First-principles data

DFT (PBEsol) predicts that tetragonal Sc₄TiN₅ (I4/m, no. 87) has a V/N of 10.7 A^3/atom.
r2SCAN+rVV10 predicts that tetragonal MgCd₂Sb₂ (P4₂/nmc, no. 137) has a V/N of 29.8 A^3/atom.
r2SCAN+rVV10 gives trigonal Ga₂Si₃Se₂ (P3̄m1, no. 164) a V/N of 22.7 A^3/atom.
vdW-DF3-opt2 predicts that rhombohedral Y₄C₂Se (R3̄m, no. 166) has a V/N of 21.3 A^3/atom.
HSE06 hybrid DFT predicts that triclinic Ti₅WO₁₃ (P1̄, no. 2) has a V/N of 10.6 A^3/atom.
r2SCAN meta-GGA predicts that tetragonal LiCa₂NiN₂ (P4₂/mnm, no. 136) has a V/N of 15.1 A^3/atom.
r2SCAN meta-GGA predicts that rhombohedral Ga₃SiAs₃ (R3, no. 146) has a V/N of 22.4 A^3/atom.
r2SCAN+U predicts that orthorhombic Cs₂CuO₂ (Immm, no. 71) has a V/N of 26.2 A^3/atom. Measurements on Cs2CuO2 (I4/mmm) find a volume of 23.03 Å³/atom (diffraction).
r2SCAN meta-GGA gives Na7LuSeS (P3m1) a V/N of 33.2 A^3/atom.
r2SCAN meta-GGA predicts that trigonal NaMg₂B₆C₆ (P3̄1m, no. 162) has a V/N of 10.5 A^3/atom.
r2SCAN meta-GGA predicts that Zn3As2S6 (I-43m) has a V/N of 23.7 A^3/atom.
r2SCAN meta-GGA gives HfNbC2 (R-3m) a V/N of 11.8 A^3/atom.
HSE06 hybrid DFT gives monoclinic InGa₃N₄ (Cm, no. 8) a V/N of 12.3 A^3/atom.
r2SCAN+rVV10 predicts that tetragonal ScZrSb (I4/mmm, no. 139) has a V/N of 22.8 A^3/atom.
r2SCAN+rVV10 predicts that orthorhombic Rb₃Li₄Mg₄H₅F₁₀ (Amm2, no. 38) has a V/N of 11.4 A^3/atom.
r2SCAN meta-GGA predicts that TlPO3 (P-421c) has a V/N of 18.4 A^3/atom.
r2SCAN meta-GGA gives rhombohedral V₆O₇ (R3̄, no. 148) a V/N of 10.0 A^3/atom.
r2SCAN meta-GGA predicts that ScAl3O6 (Cm) has a V/N of 10.3 A^3/atom.
r2SCAN+D4 gives GeSe (R-3m) a V/N of 24.0 A^3/atom. In the lab, GeSe (Pnma) shows a volume of 22.91 Å³/atom (diffraction).
rev-vdW-DF2 gives trigonal GeSb₄Se₄ (P3̄m1, no. 164) a V/N of 27.1 A^3/atom.
r2SCAN meta-GGA predicts that tetragonal Nb₅VGa₂ (P4̄m2, no. 115) has a V/N of 16.8 A^3/atom.
r2SCAN+rVV10 gives triclinic Ca₂(O₂)F₂ (P1̄, no. 2) a V/N of 12.8 A^3/atom.
r2SCAN+rVV10 gives HfSnS3 (Cmc21) a V/N of 22.9 A^3/atom. Measurements on HfSnS3 (Pnma) find a volume of 23.42 Å³/atom (diffraction).
r2SCAN meta-GGA gives cubic Fe₂AlSi (Fm3̄m, no. 225) a V/N of 10.7 A^3/atom.
r2SCAN meta-GGA predicts that monoclinic V₃S₅ (C2/m, no. 12) has a V/N of 20.6 A^3/atom.
r2SCAN meta-GGA predicts that cubic AgAl₃ (Pm3̄m, no. 221) has a V/N of 16.5 A^3/atom.
r2SCAN meta-GGA predicts that orthorhombic BaSnGe (Pnma, no. 62) has a V/N of 33.8 A^3/atom.
r2SCAN+rVV10 gives cinnabar (mercury(II) sulfide) (P3₁21, no. 152) a V/N of 23.8 A^3/atom. In the lab, HgS (P3121) shows a volume of 23.55 Å³/atom (diffraction).
HSE06 hybrid DFT predicts that triclinic Al₁₁O₁₅N (P1, no. 1) has a V/N of 9.2 A^3/atom.
r2SCAN meta-GGA gives tetragonal Ag₂AlBO₄ (I4̄, no. 82) a V/N of 10.9 A^3/atom.
HSE06 hybrid DFT gives tetragonal SiS₂ (silicon(IV) sulfide) (I4₁/a, no. 88) a V/N of 30.2 A^3/atom. In experiments on SiS2 (I-42d), the volume is 21.34 Å³/atom (diffraction).
r2SCAN meta-GGA gives monoclinic BiSbS₃ (C2/m, no. 12) a V/N of 27.4 A^3/atom.